## Cs2Pb2Cl3Br3 (space group #115), (001) in-plane biaxial strain of +2%, no out-of-plane cell relaxation
optB88-vdW results
CBM effective mass: 0.24 m0

## Si2GeN4 (space group #11)
HSE06@PBE results
calculated energy gap: 5.40 eV

## VPtSi (space group F-43m)
DFT-PBE results
DOS within ~0.2 eV of EF: 0.769 states/eV per atom
⟨vF⟩: 1.593 10⁵ m/s
spin polarisation near the Fermi level: 96.71 %
largest single-site spin moment (m_max): 0.973 Bohr magnetons

## sodium pertechnetate (space group #88), under 3 GPa
DFT-r2SCAN results
cell volume per atom: 12.7 Å^3/atom

## KLaCrO3 (space group Imm2), on the lattice of KYCrO3
DFT-PBEsol results
calculated energy gap: 0.00 eV

## CuAl4 intermetallic (space group #12), under 10 GPa
DFT-PBE results
cell volume per atom: 14.1 Å^3/atom

## NiCuSn2 intermetallic (space group #187)
DFT-PBE results
lowest optical-branch frequency at the BZ center (negative for an imaginary mode): 71.64 1/cm

## ordered Ga0.5Al0.5P (space group #115)
PET-MAD-S 1.6 (machine-learned potential) results
remark: without LO-TO splitting
ω_max(Γ): 429 1/cm

## titanium platinum silicide (TiPtSi2) (space group #123)
MACE-MPA-0 (machine-learned potential) results
cell volume per atom: 13.8 Å^3/atom

## antifluorite magnesium plumbide
DFT (LDA) results
cell volume per atom: 26.0 Å^3/atom
measured: volume 26.38 Å³/atom (293 K, diffraction)

## MoSeTe (space group #187), under +1.5% shear between [11-20] and [0001]
r2SCAN+rVV10 results
remark: without LO-TO splitting
ω_max(Γ): 341 1/cm

## cobalt platinum nickel silicide (CoPt2NiSi4) (space group #6), -1% biaxial strain parallel to (010)
DFT-PBEsol results
cell volume per atom: 13.2 Å^3/atom

## AuAg2Cu3 (space group Fmm2)
MACE-MPA-0 (machine-learned potential) results
lowest optical-branch frequency at the BZ center (negative for an imaginary mode): -88.84 1/cm

## Ni (space group Fm-3m)
DFT (LDA) results
DOS within ~0.2 eV of EF: 1.778 states/eV per atom
⟨vF⟩: 2.695 10⁵ m/s
spin polarisation near the Fermi level: -79.47 %
largest single-site spin moment (m_max): 0.634 Bohr magnetons
measured: ordered moment 0.62 μB (for Ni, neutron scattering)

## aluminum gallium oxide (AlGaO3) (space group #161)
DFT-PBE results
calculated minimum direct energy gap: 3.581 eV
measured: AlGaO3 (alloy, R-3c): band gap 6.45 eV (film, XPS energy-loss onset)

## Ga6PN5 (space group #157), +1% biaxial strain parallel to (0001)
GFN1-xTB (tight binding) results
elastic strain energy: 1.738 meV per atom
average of the two in-plane principal stresses (tension taken as positive): 1.879 GPa